Simulation summary

Task: estimate the HSE06@PBE result for thortveitite-type In2O7Si2.
Answer: computed smallest direct gap 4.503 eV

Task: estimate the PBEsol+D3 result for a 2D sheet of ε-GaTe (2-layer slab).
Answer: computed smallest direct gap 1.293 eV
Measurements on GaTe (P63/mmc) find a smallest direct gap of 1.45 eV (film, optical transmission).

Task: estimate the PBE+D3 result for a 2D sheet of ordered InSe0.5S0.5 (R3m) (4-layer slab).
Answer: computed smallest direct gap 0.723 eV

Task: estimate the HSE06 result for a (010) slab of lead tin selenide Pb4SnSe5 (R-3m) (4.3-Å-thick slab).
Answer: computed smallest direct gap 1.954 eV

Task: estimate the PBE+D3(BJ) result for Ga4SSe2Te (P2/m).
Answer: computed smallest direct gap 0.766 eV

Task: estimate the HSEsol result for the aluminum arsenide AlAs.
Answer: computed smallest direct gap 2.774 eV
Measurements on it find a smallest direct gap of 3.03 eV (zincblende, 300 K, excitonic gap, high impurity content, photoluminescence).

Task: estimate the PBE result for HgSSeZn (R3m).
Answer: computed smallest direct gap 0.267 eV

Q: What does HSE06@PBE give for a (010) slab of magnesium tin oxide MgSnO2 (P21/m) (5.3-Å-thick slab)?
A: The computed smallest direct gap is 2.392 eV.

Task: estimate the rev-vdW-DF2 result for the (010) surface of In3GaAlP5 (Imm2) (8.1 Å film).
Answer: computed smallest direct gap 1.380 eV

Task: estimate the HSE06@PBE result for a 2D sheet of GaInSeTe (Cm) (layer count 1).
Answer: computed smallest direct gap 1.810 eV

Q: What does HSE06@PBE give for a 2D sheet of 2H-GaS (3-layer slab)?
A: The computed smallest direct gap is 2.809 eV.
Experimentally, bulk GaS (P63/mmc) has a smallest direct gap of 2.83 eV (single crystal, 298 K, E0 reflection peak at zone centre, possibly excitonic, same for both polarizations).

Q: What does GLLB-SC give for Ga2PAs (P3m1)?
A: The computed smallest direct gap is 1.594 eV.
As measured, GaP0.5As0.5 (alloy, F-43m) has a smallest direct gap of 2.04 eV (polycrystal, 1e+17 carriers per cm³, 300 K, electroreflectance).